Calculations on tetragonal Y$_{3}$Fe$_{2}$B$_{2}$N$_{3}$ (I4/mmm, No. 139) (NM calculation) with DFT-PBEsol yield a lattice parameter a of 3.407 Å, a length of lattice vector c of 20.18 Å, a mass density of 6.267 g/cm^3 and a nearest-neighbor distance averaged over all atoms of 1.974 Å.
Calculations on tetragonal ScAg$_{2}$O$_{4}$ (I4$_{1}$/a, No. 88) (ε$_{biax}$ = +1% in the (001) plane) with DFT (r2SCAN) yield a lattice parameter a of 5.801 Å, a length of lattice vector c of 9.730 Å, a mass density of 6.585 g/cm^3, a nearest-neighbor distance averaged over all atoms of 2.098 Å, a minimum first-shell distance around O of 2.075 Å and a longest center-to-vertex distance in the O coordination polyhedron of 2.325 Å.
Calculations on tetragonal VMnAl$_{2}$ (P4/mmm, No. 123) (ε$_{biax}$ = +1.5% in the (001) plane) with DFT-PBEsol yield a lattice parameter a of 2.731 Å, a length of lattice vector c of 7.183 Å, a mass density of 4.953 g/cm^3, a nearest-neighbor distance averaged over all atoms of 2.601 Å, a minimum first-shell distance around Mn of 2.563 Å and a longest center-to-vertex distance in the Mn coordination polyhedron of 2.731 Å.
With DFT-PBEsol, we obtain for cubic CoRu$_{2}$Sb (Fm-3m, No. 225) a lattice parameter a of 6.100 Å, a mass density of 11.20 g/cm^3, a nearest-neighbor distance averaged over all atoms of 2.641 Å, a minimum first-shell distance around Ru of 2.641 Å and a longest center-to-vertex distance in the Ru coordination polyhedron of 2.641 Å.
Calculations on rhombohedral CdHg$_{3}$Se$_{2}$Te$_{2}$ (R3m, No. 160) (at 2 gigapascals) with DFT (r2SCAN) yield a lattice parameter a of 4.447 Å, a length of lattice vector c of 43.47 Å, a mass density of 7.544 g/cm^3, a nearest-neighbor distance averaged over all atoms of 2.702 Å and an average Hg-site bond length (4 nearest neighbors) of 2.730 Å.
With r2SCAN+D3(BJ), we obtain for SnPt4S7Se3 (P3m1) (at 6 GPa) a lattice parameter a of 3.599 Å, a length of lattice vector c of 23.89 Å, a mass density of 8.428 g/cm^3, a nearest-neighbor distance averaged over all atoms of 2.436 Å, a minimum first-shell distance around Se of 2.460 Å and a longest center-to-vertex distance in the Se coordination polyhedron of 2.629 Å.
Calculations on rhombohedral Ti$_{3}$Nb$_{2}$V$_{2}$N$_{7}$ (R3m, No. 160) (ε$_{biax}$ = +2.25% in the (0001) plane) with DFT (r2SCAN) yield a lattice parameter a of 3.065 Å, a length of lattice vector c of 50.82 Å, a mass density of 6.376 g/cm^3, a nearest-neighbor distance averaged over all atoms of 2.119 Å, a minimum first-shell distance around V of 2.044 Å and a longest center-to-vertex distance in the V coordination polyhedron of 2.157 Å.
Calculations on monoclinic Sn$_{6}$S$_{2}$PoTe$_{3}$ (C2/m, No. 12) (+2.25% [010] uniaxial strain) with DFT (r2SCAN) yield a lattice parameter a of 7.521 Å, a unit cell dimension b of 13.79 Å, a length of lattice vector c of 7.589 Å, a mass density of 6.177 g/cm^3, a nearest-neighbor distance averaged over all atoms of 2.920 Å and a minimum first-shell distance around Po of 3.198 Å.
With DFT (r2SCAN), we obtain for Co2AlInO8 (P-1) (spins ferromagnetic) a lattice parameter a of 4.553 Å, a unit cell dimension b of 5.179 Å, a length of lattice vector c of 5.286 Å, a mass density of 5.512 g/cm^3 and a nearest-neighbor distance averaged over all atoms of 1.863 Å.
With DFT (r2SCAN), we obtain for monoclinic Sn$_{3}$GeSi$_{8}$ (Cm, No. 8) a lattice parameter a of 11.19 Å, a unit cell dimension b of 4.017 Å, a length of lattice vector c of 13.52 Å, a mass density of 3.572 g/cm^3, a nearest-neighbor distance averaged over all atoms of 2.422 Å and a β angle of the conventional unit cell of 90.09 °.
Calculations on Sc6AlN7 (I4/mmm) (at 1.5 GPa) with DFT (r2SCAN) yield a lattice parameter a of 3.155 Å, a length of lattice vector c of 30.97 Å, a mass density of 4.253 g/cm^3, a nearest-neighbor distance averaged over all atoms of 2.163 Å, a minimum first-shell distance around Sc of 2.095 Å and a longest center-to-vertex distance in the Sc coordination polyhedron of 2.303 Å.
Calculations on trigonal NbVS$_{2}$Se$_{2}$ (P-3m1, No. 164) (ferromagnetic (0001) planes stacked antiferromagnetically) with rVV10 yield a lattice parameter a of 3.407 Å, a length of lattice vector c of 12.12 Å, a mass density of 4.987 g/cm^3 and a nearest-neighbor distance averaged over all atoms of 2.512 Å.
With DFT (r2SCAN), we obtain for rhombohedral Sn$_{3}$ZnS$_{4}$ (R-3m, No. 166) a lattice parameter a of 3.974 Å, a length of lattice vector c of 39.22 Å, a mass density of 5.107 g/cm^3 and a nearest-neighbor distance averaged over all atoms of 2.788 Å.
Calculations on rhombohedral ScBi$_{2}$Se$_{4}$ (R-3m, No. 166) with r2SCAN+rVV10 yield a lattice parameter a of 3.894 Å, a length of lattice vector c of 42.24 Å, a mass density of 6.994 g/cm^3 and a nearest-neighbor distance averaged over all atoms of 2.782 Å.
With DFT-PBEsol, we obtain for hexagonal HfNi$_{7}$ (P-6m2, No. 187) a lattice parameter a of 5.083 Å, a length of lattice vector c of 4.095 Å, a mass density of 10.68 g/cm^3 and a nearest-neighbor distance averaged over all atoms of 2.466 Å.
Calculations on hexagonal InCuGa$_{2}$O$_{4}$ (P-6m2, No. 187) with DFT (r2SCAN) yield a lattice parameter a of 2.986 Å, a length of lattice vector c of 12.28 Å, a mass density of 6.690 g/cm^3 and a nearest-neighbor distance averaged over all atoms of 1.977 Å.
Experiment gives Pt3O4 (Pm-3n) a = 5.585 Å. Experiment gives Pt3O4 (cubic) a density of 12.3 g/cm³. With DFT (r2SCAN), we obtain for Pt3O4 (Pm-3n) a lattice parameter a of 5.606 Å, a mass density of 12.24 g/cm^3, a nearest-neighbor distance averaged over all atoms of 1.982 Å, a minimum first-shell distance around O of 1.982 Å and a longest center-to-vertex distance in the O coordination polyhedron of 1.982 Å.
With hybrid DFT (HSE06), we obtain for tetragonal SnHgZn$_{2}$S$_{4}$ (I-42m, No. 121) (ε$_{biax}$ = -1% in the (001) plane) a lattice parameter a of 5.647 Å, a length of lattice vector c of 12.17 Å, a mass density of 4.951 g/cm^3, a nearest-neighbor distance averaged over all atoms of 2.447 Å, a minimum first-shell distance around Zn of 2.374 Å and a longest center-to-vertex distance in the Zn coordination polyhedron of 2.374 Å.
Experiment gives unstrained SrTiO3 (I4/mcm) a = 5.511, c = 7.796 Å (diffraction). Experiment gives unstrained SrTiO3 (cubic, Pm-3m) a density of 5.1 g/cm³ (298 K). With DFT-PBEsol, we obtain for tetragonal strontium titanate (I4/mcm, No. 140) (ε$_{biax}$ = -1% in the (001) plane) a lattice parameter a of 5.441 Å, a length of lattice vector c of 7.872 Å, a mass density of 5.229 g/cm^3, a nearest-neighbor distance averaged over all atoms of 2.076 Å, a minimum first-shell distance around Sr of 2.600 Å and a longest center-to-vertex distance in the Sr coordination polyhedron of 2.914 Å.
With DFT (r2SCAN), we obtain for rhombohedral As$_{4}$Te$_{3}$ (R-3m, No. 166) (ε$_{biax}$ = +0.8% in the (0001) plane) a lattice parameter a of 4.027 Å, a length of lattice vector c of 39.77 Å, a mass density of 6.087 g/cm^3, a nearest-neighbor distance averaged over all atoms of 2.788 Å, a minimum first-shell distance around Te of 2.822 Å and a longest center-to-vertex distance in the Te coordination polyhedron of 2.987 Å.
With r2SCAN+rVV10, we obtain for monoclinic BiAs$_{2}$SbSe$_{2}$Te$_{4}$ (Pm, No. 6) a lattice parameter a of 7.251 Å, a unit cell dimension b of 4.103 Å, a length of lattice vector c of 19.95 Å, a mass density of 6.478 g/cm^3, a nearest-neighbor distance averaged over all atoms of 2.787 Å and a β angle of the conventional unit cell of 97.19 °.
With DFT (r2SCAN), we obtain for Hf3B4 (Immm) a lattice parameter a of 3.179 Å, a unit cell dimension b of 3.495 Å, a length of lattice vector c of 14.61 Å, a mass density of 11.84 g/cm^3, a nearest-neighbor distance averaged over all atoms of 2.125 Å and a minimum first-shell distance around Hf of 2.481 Å.
Calculations on GaBiSe2Te (P3m1) (+0.8% biaxial strain in the (0001) plane) with r2SCAN+D3(BJ) yield a lattice parameter a of 3.996 Å, a length of lattice vector c of 9.807 Å, a mass density of 6.910 g/cm^3, a nearest-neighbor distance averaged over all atoms of 2.789 Å, a minimum first-shell distance around Ga of 2.589 Å and a longest center-to-vertex distance in the Ga coordination polyhedron of 2.817 Å.
Calculations on orthorhombic Au$_{2}$Cu (Fmmm, No. 69) (chemically ordered, I4mm) with DFT (r2SCAN) (remark: doubtful: two programs disagree under PBEsol) yield a lattice parameter a of 4.052 Å and a unit cell dimension b of 4.056 Å.